{"compound": "wurtzite BAs", "space_group": "P63mc", "system": "-1.5% uniaxial strain along [0001]", "method": "HSE", "theoretical smallest direct gap [eV]": 2.854, "observed": "unstrained BAs (zinc blende, F-43m): smallest direct gap = 4.12 eV (300 K, spectroscopic ellipsometry)"}
{"compound": "lanthanum aluminum oxide LaAlO3", "space_group": "P2_1/m", "method": "HSE", "theoretical smallest direct gap [eV]": 5.926, "observed": "LaAlO3 (R-3c): band gap = 5.6 eV (single crystal, optical measurement)"}
{"compound": "MgZn4S3Te2", "space_group": "R3m", "method": "HSE", "theoretical smallest direct gap [eV]": 1.273, "mh* (harmonic average over directions) [m₀]": 0.396}
{"compound": "LT-TiPtGe", "system": "at 15 GPa", "method": "PBEsol+SOC", "theoretical smallest direct gap [eV]": 1.662}
{"compound": "potassium lithium gallium fluoride K2LiGaF6", "space_group": "Fm-3m", "method": "GGA-PBEsol", "theoretical smallest direct gap [eV]": 6.375}
{"compound": "RbPtO6Br", "space_group": "P312", "system": "cell parameters taken from RbPtO6I", "method": "TASK", "theoretical smallest direct gap [eV]": 1.666}
{"compound": "RbPSSe2", "space_group": "Immm", "method": "GGA-PBEsol", "theoretical smallest direct gap [eV]": 1.004}
{"compound": "K3PSe3S", "space_group": "Cm", "method": "PBEsol0", "theoretical smallest direct gap [eV]": 4.066}
{"compound": "ordered AlP0.5As0.5", "space_group": "P3m1", "system": "(0001) biaxial strain, ε = +1.2%", "method": "r²SCANh", "theoretical smallest direct gap [eV]": 2.789, "E_strained − E_unstrained [meV/atom]": 3.567, "average in-plane stress (tensile positive) [GPa]": 2.249}
{"compound": "potassium mercury tin telluride K2HgSnTe4", "space_group": "I-42m", "method": "HSE06@PBE", "theoretical smallest direct gap [eV]": 1.299}
{"compound": "Pb5S2Se3", "space_group": "I4/mmm", "system": "+3% biaxial strain in the (001) plane, other dimensions held", "method": "HSE", "theoretical smallest direct gap [eV]": 0.966, "E_strained − E_unstrained [meV/atom]": 20.34, "average in-plane stress (tensile positive) [GPa]": 3.514}
{"compound": "CaZnOS", "space_group": "P6_3mc", "method": "DSH", "theoretical smallest direct gap [eV]": 4.801, "observed": "band gap = 3.7 eV (hexagonal)"}
{"compound": "cesium cadmium hydride Cs3CdH5", "space_group": "I4/mcm", "method": "HISS", "theoretical smallest direct gap [eV]": 3.991}
{"compound": "ScGa4AlSb6", "space_group": "P3m1", "method": "DD-RSH-CAM", "theoretical smallest direct gap [eV]": 0.994}
{"compound": "ordered Cs0.5K0.5S", "space_group": "Imm2", "system": "cell parameters taken from CsRbS2", "method": "M05-2X", "theoretical smallest direct gap [eV]": 5.065}
{"compound": "delafossite YCuO2", "space_group": "R-3m", "method": "EV93", "theoretical smallest direct gap [eV]": 2.882}
{"compound": "AgAlSSe", "space_group": "I2_12_12_1", "method": "GGA-PBEsol", "theoretical smallest direct gap [eV]": 1.475}
{"compound": "In2AlP2As", "space_group": "I-4m2", "system": "at 2 GPa", "method": "HSE", "theoretical smallest direct gap [eV]": 1.899}
{"compound": "CdZn2SeTe2", "space_group": "P2", "system": "+2.4% uniaxial strain along [010]", "method": "HSE", "theoretical smallest direct gap [eV]": 1.110, "E_strained − E_unstrained [meV/atom]": 3.040, "σ (uniaxial, tension positive) [GPa]": 1.588}
{"compound": "ordered Mg0.125Zn0.875O", "space_group": "P3m1", "system": "(0001) biaxial strain, ε = -3%", "method": "DD-r²SCANH", "theoretical smallest direct gap [eV]": 3.781}
{"compound": "scheelite-type ScVO4", "space_group": "I41/a", "method": "DD-r²SCANH", "theoretical smallest direct gap [eV]": 4.384, "observed": "ScVO4 (I41/amd): optical gap = 3.49 eV (77 K, lowest band of the luminescence excitation spectrum)"}
{"compound": "4H-ZnS", "system": "shear strain of +4.5% between the [1-100] and [11-20] directions", "method": "HSE", "theoretical smallest direct gap [eV]": 3.308, "observed": "unstrained ZnS (4H, P63mc): band gap = 3.85 eV"}
{"compound": "potassium silver selenide KAgSe", "space_group": "P4/nmm", "method": "r²SCANh", "theoretical smallest direct gap [eV]": 1.472}
{"compound": "Al4NP2As", "space_group": "Pmm2", "system": "+1% uniaxial strain along [001]", "method": "HSE", "theoretical smallest direct gap [eV]": 1.486}